Simulation summary

Q: What does DFT-r2SCAN give for Ge4As3PSe4 (space group P1) (remark: doubtful)?
A: The electron effective mass m* is 0.57 m_0.

Task: estimate the WC result for YP2 (space group P6/mmm).
Answer: density of states within about 0.2 eV of the Fermi energy 0.372 states/eV per atom and average band velocity magnitude at E_F 9.399 10⁵ m/s

Q: What does PET-OMat-S (machine-learned potential) give for Sr2ZnAsBi (space group Cmc21)?
A: The cell volume per atom is 31.8 Å³ per atom.

Q: What does DFT-PBEsol give for InGa3AlN5 (space group R3m)?
A: The E_form is -0.58 eV/atom.

Q: What does PBEsol+SOC give for Fe2Co (space group I4/mmm) (external pressure of 16 GPa)?
A: The density of states within about 0.2 eV of the Fermi energy is 0.585 states/eV per atom, the maximum local spin moment is 2.540 Bohr magnetons and the largest magnitude of the atomic orbital moment μ_L is 0.063 Bohr magnetons.

Q: What does DFT-HSE06 give for Tl3TeBr (space group C2/m) ((100) biaxial strain, ε = +1.5%)?
A: The distance from thallium to the furthest atom in its first coordination sphere is 3.996 Å and the (100) out-of-plane strain is -2.130 %.

Q: What does DFT-PBEsol give for AuGaTeSe (space group I2_12_12_1)?
A: The cell volume per atom is 26.8 Å³ per atom.

Q: What does vdW-DF-cx give for CsRbIBr (space group Imm2)?
A: The cell volume per atom is 47.3 Å³ per atom.

Task: estimate the DFT-r2SCAN result for Au6InSn (space group Fm-3m).
Answer: E_form -0.03 eV/atom

Task: estimate the DFT-r2SCAN result for YSc5WO12 (space group P1) ((001) biaxial strain, ε = -2%) (remark: without LO-TO splitting).
Answer: top zone-centre optical mode 852 cm-1

Task: estimate the MACE-MPA-0+D3(BJ) (machine-learned potential) result for In3Al2P2Sb3 (space group R3m).
Answer: cell volume per atom 27.9 Å³ per atom

Q: What does PET-MAD-S 1.6+D3(BJ) (machine-learned potential) give for K2CdThTe2S2 (space group P2/m)?
A: The cell volume per atom is 31.2 Å³ per atom.

Q: What does HSE12s give for TaCo2In (space group Fm-3m)?
A: The density of states within about 0.2 eV of the Fermi energy is 0.366 states/eV per atom, the spin polarization near the Fermi level is -28.46 % and the maximum local spin moment is 1.881 Bohr magnetons.

Task: estimate the DFT-PBEsol result for MgCdCuInSe4 (space group Cm).
Answer: E_form -0.62 eV/atom

Task: estimate the DFT-HSE06 result for BaCdGa (space group P6_3/mmc).
Answer: density of states within about 0.2 eV of the Fermi energy 0.567 states/eV per atom, Hill-averaged shear modulus G_H 18.22 GPa, polycrystalline Young's modulus (Hill) 45.45 GPa, elastic constant C11 68.51 GPa, elastic constant C12 24.06 GPa and elastic constant C13 18.90 GPa

Task: estimate the DFT-PBEsol result for NaCu4P3 (space group R-3m).
Answer: density of states within about 0.2 eV of the Fermi energy 0.435 states/eV per atom, Hill-averaged shear modulus G_H 28.79 GPa, polycrystalline Young's modulus (Hill) 76.17 GPa, elastic constant C11 132.8 GPa, elastic constant C12 74.36 GPa and elastic constant C13 37.91 GPa

Task: estimate the DFT-r2SCAN result for Cs2K2BeSb2 (space group R-3m) (remark: without LO-TO splitting).
Answer: top zone-centre optical mode 719 cm-1

Task: estimate the PET-OMAD-S (machine-learned potential) result for Rb2HgGeSe4 (space group I-4).
Answer: cell volume per atom 31.6 Å³ per atom

Q: What does DFT-r2SCAN give for MgHfAu2 (space group Fm-3m)?
A: The E_form is -0.61 eV/atom.

Task: estimate the PET-OMAD-S (machine-learned potential) result for BaAgAl3 (space group I4mm).
Answer: incompressibility 55 GPa

Q: What does DFT-PBEsol give for MoAl (space group Pmma)?
A: The calculated electronic band gap is 0.00 eV.

Q: What does r2SCANh give for Mg2Zn2S3Te (space group P3m1) (keeping the Cd2Zn2S3Te lattice)?
A: The calculated electronic band gap is 1.12 eV.

Q: What does DFT-r2SCAN give for Li2PdF3Cl (space group Amm2) (remark: doubtful)?
A: The mean high-frequency relative permittivity is 3.277 and the polarization-averaged long-wavelength refractive index is 1.810.

Task: estimate the DFT-HSE06 result for zinc blende BP ((111) biaxial strain, ε = -1.2%).
Answer: calculated minimum direct band gap 4.171 eV
Experimentally, BP (F-43m) has a smallest direct gap of 4.25 eV (film, photo- and electroreflectance).

Q: What does SevenNet-0+D3(BJ) (machine-learned potential) give for LiYOSe (space group R3m) (remark: doubtful: it relaxed to a cell whose proportions differ from the given one's by over 8%; without LO-TO splitting)?
A: The top zone-centre optical mode is 381 cm-1.

Task: estimate the GFN1-xTB (tight binding) result for Ga4NP2As (space group Pm) (remark: without LO-TO splitting).
Answer: top zone-centre optical mode 375 cm-1

Task: estimate the WC result for LuTi2Ga4 (space group I4/mmm).
Answer: density of states within about 0.4 eV of the Fermi energy 0.793 states/eV per atom

Q: What does BEEF-vdW give for BaSrCu2S2F2 (space group P4mm) (+1.2% [110]/[001] shear strain)?
A: The E_strained − E_unstrained is 0.260 meV atom⁻¹ and the shear stress σ_s is 0.373 GPa.

Q: What does DFT-r2SCAN give for Ca2SiO4 (space group P2_1/m)?
A: The ΔE relative to Pnma is 35.11 meV atom⁻¹.

Q: What does DFT-r2SCAN give for Zr2PdNiCu2In2 (space group P-4m2)?
A: The a-axis length is 4.508 Å, the cell parameter along the c axis is 6.477 Å, the crystallographic density D_x is 8.884 g/cm3 and the avg. NN distance r_NN is 2.755 Å.

Q: What does PET-OMAD-S (machine-learned potential) give for ordered In0.5Ga0.5P (space group C2/m)?
A: The cell volume per atom is 18.3 Å³ per atom.

Q: What does DFT-HSE06 give for YPd6Si (space group P4/mmm)?
A: The density of states within about 0.2 eV of the Fermi energy is 0.200 states/eV per atom.